r2SCAN gives NaLu2TaO4F4 (space group I-42m) an electronic dielectric permittivity ε_el (r2SCAN meta-GGA) of 3.14.
r2SCAN+rVV10 gives bismuth uranate (space group P-3m1) a G of 43 GPa and a Young's modulus of 119 GPa.
r2SCAN+D3 gives (CH4N2)(C2N2S4) (space group P1) a net magnetization of 0.00 Bohr magnetons per atom.
PBEsol+DMFT at 600 K with a fixed double counting, paramagnetic gives Mn2Au5 (space group C2/m) a band gap of the paramagnetic state from DMFT of 0.0 eV, a maximum DMFT instantaneous local moment √⟨m_z²⟩ of 4.03 Bohr magnetons and a largest dynamically screened local magnetic moment along a single axis in the paramagnetic phase (DMFT) of 3.9 Bohr magnetons.
derived from a Pourbaix diagram (r2SCAN+U, with tabulated energies of ions and oxides) gives Cu2Mn3O8 (space group C2/m) a highest energy above the Pourbaix hull per Mn atom at pH 14 for potentials from 0.6 to 1.5 V of 0.72 eV.
G0W0@r2SCAN, before the exciton gives NaH2BCO5 (space group P21) a calculated G0W0 band gap without excitonic effects of 9.84 eV.
PBE predicts that InAlO3 (space group C2/m) has a G of 65 GPa and a Young's modulus of 169 GPa.
HSE06 predicts that Ba11Ta4V4O31 (space group R-3m) has a calculated VBM–CBM gap of 4.56 eV.